Computed values

BiNbO4 in Cmc21, uniaxial strain ε = +2% along [010] | PET-OMat-S (machine-learned potential) | cell volume per atom: 15 Å³ per atom; vs expt.: unstrained BiNbO4 (P-1): volume = 13.55 Å³/atom (diffraction)
S in P42/mnm, 4 GPa | optB88-vdW | cell volume per atom: 20 Å³ per atom; vs expt.: S (Fddd) at ambient pressure: volume = 25.76 Å³/atom (298 K, diffraction)
Mg3VNi4 in R-3m | DFT-r2SCAN | cell volume per atom: 13 Å³ per atom
TiNi4S4 in I-42m | AM05 | cell volume per atom: 15 Å³ per atom
A15 Ti3Ir in Pm-3n, uniaxial strain ε = +2% along [001] | DFT-r2SCAN | cell volume per atom: 16 Å³ per atom; vs expt.: unstrained Ti3Ir (Pm-3n): volume = 15.64 Å³/atom (diffraction)
V3Ag2 in I4/mmm | DFT-PBEsol | cell volume per atom: 14 Å³ per atom
NiCu2 in P-3m1 | LAK | cell volume per atom: 12 Å³ per atom
Zr5NbC2As2 in Amm2 | DFT-r2SCAN | cell volume per atom: 17 Å³ per atom
C2H6Zn in P21/c, 3 GPa | HSE06+D3 | cell volume per atom: 8 Å³ per atom
C28H22O2S4 in P21/c, at 0.5 GPa | HSE06+D3(BJ) (remark: doubtful: the cell isn't fully relaxed) | cell volume per atom: 10 Å³ per atom; vs expt.: C28H22O2S4 (P21/c) at ambient pressure: volume = 10.96 Å³/atom (173 K, diffraction)
Cu2Sc2SiGeSe8 in C2 | DFT-PBEsol | cell volume per atom: 25 Å³ per atom
Pb4SnSTe2Se2 in C2/m | DFT-r2SCAN | cell volume per atom: 31 Å³ per atom